Calculations on In2BiSe (I4_1/amd) with r2SCAN+rVV10 yield a volume of 27.4 Å³ per atom. Calculations on cubic Laves phase LuCo2 (spin polarisation off) with r²SCAN yield a volume of 14.0 Å³ per atom. In experiments on LuCo2 (Fd-3m), the volume is 15.06 Å³/atom (diffraction). Calculations on La4BiSe3 (Pm-3m) with r2SCAN+rVV10 yield a volume of 30.4 Å³ per atom. Calculations on ScOs2C (Immm) with rev-vdW-DF2 yield a volume of 14.4 Å³ per atom.